Formula; Symmetry; Case; measured; Method; Remark; Result
HfTiO4; P21/m; -; -; SevenNet-l3i5+D3(BJ) (machine-learned potential); -; atomic volume 10.7 Å3/atom
hafnium monosilicide; P6₃/mmc; under an applied pressure of 6 GPa; -; PBE; doubtful: the k-mesh, or the interpolation on it, may be too coarse; "density of electronic states g(E) within roughly 0.2 eV on either side of the Fermi level 0.343 states/eV per atom; mean magnitude of the group velocity on the Fermi surface 4.533 10⁵ m/s"
CsLi₃S₂; P3̄m1; -; -; PBE; -; harmonic average of the effective mass of holes over crystal directions 2.716 m_e
β-quartz silica; -; -2.4% (0001) biaxial strain; unstrained SiO2 (β-quartz, P6222): a = 4.999, c = 5.459 Å, density 2533 kg/m³ (high-temperature phase); PBEsol; -; "a 4.958 Å; cell parameter along the c axis 5.714 Å; calculated density 2.461 g cm⁻³; mean nearest-neighbour distance 1.610 Å; smallest first-neighbour distance of oxygen 1.610 Å; longest O bond length in the first coordination shell 1.610 Å"
Ge₅Si₉; C2; +1.6% (001) biaxial strain; -; PBE; -; "longest Si bond length in the first coordination shell 2.461 Å; strain along the (001) plane normal -0.881 %"
TiMo₃; R3̄m; -; -; revTPSS; -; "density of electronic states g(E) within roughly 0.2 eV on either side of the Fermi level 0.780 states/eV per atom; mean magnitude of the group velocity on the Fermi surface 5.411 10⁵ m/s"
Zn₂InAlO₅; P6₃/mmc; +2% biaxial strain parallel to (0001), zero out-of-plane strain; -; r2SCAN; -; calculated smallest valence-to-conduction band gap at the same k-point 2.062 eV
Hf₂TiMoSi₄; Pmmm; under an applied pressure of 9 GPa; -; SCAN; doubtful; density of electronic states g(E) within roughly 0.2 eV on either side of the Fermi level 0.484 states/eV per atom
ZrVAl₆; P4/mmm; sheared by +0.75% between the [110] and [001] axes; -; PBEsol; -; magnetic moment 0.20 μB per atom
SiGe₂P₄; P2₁/m; -; -; PBEsol; -; "calculated density 3.145 g cm⁻³; mean nearest-neighbour distance 2.288 Å; a 9.761 Å; lattice parameter b 3.760 Å; cell parameter along the c axis 9.777 Å; β angle of the conventional unit cell 119.0 deg"
magnetite (Fe3O4); Fd-3m; +2.4% uniaxial strain along [111]; unstrained Fe3O4 (Fd-3m): volume 10.58 Å³/atom (293 K, diffraction); PBE; not the ground state; atomic volume 11.1 Å3/atom
TiSnS₄; P3̄m1; +0.8% (0001) biaxial strain; -; PBEsol0; -; calculated smallest valence-to-conduction band gap at the same k-point 1.863 eV
B2 ScRu; Pm3̄m; +0.75% (001) biaxial strain; -; CHGNet 0.3.0 (machine-learned potential); -; "E_strain 0.758 meV per atom; mean in-plane stress σ_∥ (positive = tensile) 0.975 GPa"
FeTaP2I2; P-6m2; -; -; PBE+D3(BJ); -; "density of electronic states g(E) within roughly 0.2 eV on either side of the Fermi level 0.607 states/eV per atom; DOS spin polarization near E_F -33.78 %; maximum spin magnetic moment on a single atom 1.294 μB"
Pd₂GeSi; P2₁; +3% (100) biaxial strain; -; PBE; -; density of electronic states g(E) within roughly 0.2 eV on either side of the Fermi level 0.289 states/eV per atom
NaLi3S2; Fd-3m; -; -; LDA; -; static ε_r 11.1